DFT results

NbMoS3Se (space group P3m1) by PBE+D3(BJ) → average volume per atom 19 Å^3/atom
CO2 (space group Cc) by MACE-MPA-0 (machine-learned potential) → average volume per atom 8 Å^3/atom [measured: CO2 (Pa-3): volume = 14.82 Å³/atom (150 K, diffraction)]
Ti4CN3 (space group C2/m), -1.2% biaxial strain in the (001) plane by GGA-PBEsol → lattice parameter a 9.800 Å, lattice parameter b 2.951 Å, unit-cell edge length c 5.208 Å, density 5.496 g/cm³, mean NN distance 2.089 Å, min. N–1NN distance 2.087 Å
Co2ZrTiO6 (space group R3) by SevenNet-l3i5 (machine-learned potential) → B0 154 GPa
In2MnSnTe4 (space group I-42m), -0.8% biaxial strain in the (001) plane by GGA-PBEsol → average volume per atom 29 Å^3/atom
zirconium germanate (ZrGeO4) (space group P4/nbm) by GGA-PBEsol → B0 236 GPa [measured: ZrGeO4 (I41/a): bulk modulus = 238 GPa (high-pressure angle-dispersive powder X-ray diffraction)]
SnSiGe2 (space group P-4m2) by PET-OMat-S (machine-learned potential) → formation energy 0.1 eV per atom
lithium niobate-type magnesium metatitanate by rigid-ion Morse (force field) (remark: without LO-TO splitting) → top zone-centre optical mode 822 cm-1 [measured: MgTiO3 (R-3): highest zone-centre phonon = 714 cm⁻¹ (powder, 293 K, Raman spectroscopy)]
W3Ru3AlSi2 (space group P-62m), 4 GPa by LAK → density of states at the Fermi level 0.669 states/eV per atom
LiPdGa2 (space group Fm-3m) by MACE-MPA-0 (machine-learned potential) → lowest zone-center optical phonon frequency (negative if imaginary) 126.6 cm-1
tin(IV) nitride (Sn3N4) (space group I-43d) by rev-vdW-DF2 → lowest zone-center optical phonon frequency (negative if imaginary) 83.68 cm-1
Cs2Zn3N2O (space group P6/mmm) by GGA-PBE → density 3.454 g/cm³, mean NN distance 2.478 Å, lattice parameter a 6.246 Å, unit-cell edge length c 7.200 Å, average nearest-neighbor distance at the 6-coordinate O site 3.606 Å
HfTa2C2Si (space group P-3m1), 10 GPa by WC → density of states N(E) averaged over approximately EF ± 0.2 eV 0.567 states/eV per atom
indium monotelluride (InTe), two-dimensional crystal, under an in-plane biaxial strain of -2% by PBE0@PBE → calculated electronic band gap 3.0 eV
HfTi3N4 (space group C2/m), -2.4% isotropic strain within the (100) plane by GGA-PBEsol → density of states N(E) averaged over approximately EF ± 0.4 eV 0.381 states/eV per atom, strain energy 20.56 meV/atom, ⟨σ∥⟩ (tension positive) -13.97 GPa
fcc Fe (space group Fm-3m) by r²SCAN (remark: not the ground state) → magnetic moment per atom 2.8 μB per atom [measured: Fe (fcc, Fm-3m): saturation moment per atom = 2.5 μB (film, metastable fcc, epitaxial, high-spin, lattice constant 3.65 A)]
rock-salt SrS (space group Fm-3m), at 4.5 GPa by GGA-PBE → calculated electronic band gap 2.4 eV [measured: SrS (Fm-3m) at ambient pressure: band gap = 4.1 eV (298 K)]
HfPb5C3Ge3 (space group P3m1) by LDA (remark: doubtful: it includes the strain energy of another functional's geometry) → formation energy 1.0 eV per atom
rock-salt sodium fluoride (space group Fm-3m) by GW (G0W0 from PBE) → calculated direct band gap 10.85 eV [measured: band gap = 11.6 eV (NaCl structure)]
In5BN6 (space group Cm) by SevenNet-l3i5 (machine-learned potential) → B0 136 GPa
WMoSe4, sheet, +3% biaxial strain in its plane by GGA-PBEsol → lowest zone-center optical phonon frequency (negative if imaginary) 95.95 cm-1
GeSi9 (space group R3m) by GGA-PBE → calculated electronic band gap 0.6 eV
SnHf3Ge4 (space group P-43m) by r²SCAN → average volume per atom 29 Å^3/atom
CdZnSeTe (space group P3m1), under uniaxial strain of -0.8% in the [11-20] direction by GGA-PBEsol (remark: without LO-TO splitting) → top zone-centre optical mode 206 cm-1